tetragonal Ta5W4Al (#123), (1 1 0) face, d_slab = 4.6 Å
functional: PBEsol
density of states within about 0.2 eV of the Fermi level: 1.214 states/eV per atom

tetragonal Mg20NiRh15Bi4 (#107)
functional: r2SCAN-L
density of states within about 0.4 eV of the Fermi level: 0.500 states/eV per atom

Cu2O (P43212), (101) surface, 10.5 Å film
functional: HSE06
remark: doubtful: the cells may differ in a second way, such as a distortion that only some of them made, so their differences needn't come from the stated change
calculated band gap: 1.44 eV
expt.: bulk Cu2O (phase not stated): band gap 2.17 eV (yellow series, forbidden transition)

tetragonal ordered Ca4As2.5P0.5 (#82), substitutional silicon impurity at the arsenic site (site 1 of 2), 1-in-10 replacement
functional: PBEsol
substitution energy: 1.98 eV

orthorhombic Ba5In2Sn (#69), substitutional gallium impurity at the tin site, 1-in-4 replacement
functional: optPBE-vdW
density of states within about 0.4 eV of the Fermi level: 1.144 states/eV per atom

orthorhombic Mg2CdZnTe4 (#25)
functional: PBE0+SOC
calculated widest gap near the Fermi level: 2.804 eV
calculated gap between filled and empty levels: 2.804 eV

BaSrSe2O8 (R-3), N substituting for O (4-fold site), 3.12% N
functional: r2SCAN+D3(BJ)-ATM
net spin moment of the cell: 1 μB
largest spin moment on one atom: 0.624 μB

monoclinic Ti3TaNb (#12)
functional: PBEsol
volume: 17.0 Å³/atom

trigonal Pt3TeS3Se2 (#156), neutral tellurium vacancy, supercell of 36 atoms
functional: HSEsol
density of states within about 0.4 eV of the Fermi level: 0.146 states/eV per atom

Ag6Cu (R-3), (11-20) surface, 7.5 Å film
functional: PBEsol
work function: 4.18 eV

rhombohedral GeSi11 (#146), neutral silicon vacancy (site 3 of 7), silicon-rich, 48 atoms/cell
functional: r2SCAN+rVV10
defect formation energy: 3.92 eV

Bi2Sb2SeTe5 (Cm), S substituting for Te (site 3 of 5), 1 in 15
functional: rev-vdW-DF2
lattice constant a: 7.462 Å
lattice constant b: 4.312 Å
lattice constant c: 20.27 Å
mean distance from the doped site to its 3 nearest neighbours: 2.775 Å
change in volume per atom: -1.115 %

Ruddlesden-Popper Sr2TiO4 (#139), substitutional barium impurity at the strontium site, 1-in-10 replacement
functional: HSE06
calculated widest gap near the Fermi level: 3.507 eV
calculated gap between filled and empty levels: 3.507 eV
expt.: undoped Sr2TiO4 (Ruddlesden-Popper n=1 layered perovskite, tetragonal, I4/mmm): band gap 3.33 eV (powder, UV-Vis diffuse reflectance)

trigonal YScCu2O4 (#164), substitutional chlorine impurity at the oxygen site (site 2 of 2), 1-in-16 replacement
functional: r²SCAN
net spin moment of the cell: 1 μB
largest spin moment on one atom: 0.157 μB

monoclinic InNbO4, substitutional silver impurity at the indium site, 25% Ag-doped
functional: mBJ
remark: doubtful: the cells may be in different spin or electronic states, so their differences needn't come from the stated change
net spin moment of the cell: 2 μB

rhombohedral Ta12Cr (#166), (10-11) face, d_slab = 13.8 Å
functional: rMS-RPBEl
density of states within about 0.2 eV of the Fermi level: 1.015 states/eV per atom

orthorhombic CoNiCu3 (#44)
functional: PBEsol
volume: 10.9 Å³/atom

Cs2ZrCl6 (Fm-3m), (111) surface, 12.0 Å film
functional: HSE06
electron affinity: 2.61 eV

tetragonal Fr5HF4 (#87), (0 0 1) face, d_slab = 9.2 Å
functional: r2SCAN+D4
surface energy: 0.18 J/m2

Hf3Nb3TiC7 (Cm), neutral Nb-on-Hf antisite (site 3 of 3), 42-atom cell
functional: HSE06
density of states within about 0.4 eV of the Fermi level: 0.211 states/eV per atom

tetragonal TaNb2Si2 (#127), (1 0 0) face, d_slab = 13.4 Å
functional: r2SCAN+SOC
density of states within about 0.2 eV of the Fermi level: 0.508 states/eV per atom

monoclinic CaPdIn4 (#11), neutral indium vacancy (next to 3 Ca, 6 In and 3 Pd), 24-atom cell, μi = μi(pure element)
functional: r²SCAN
defect formation energy: 1.59 eV

tetragonal H4CuBO4Cl (#85), substitutional aluminum impurity at the boron site, 1-in-4 replacement
functional: WC
net spin moment of the cell: 4 μB
largest spin moment on one atom: 0.671 μB

La3RhIn3Si2 (P31m)
functional: vdW-DF3-opt1
remark: doubtful: the average over energy may be far from the value at the Fermi level itself, and can even change the other way
density of states within about 0.4 eV of the Fermi level: 0.478 states/eV per atom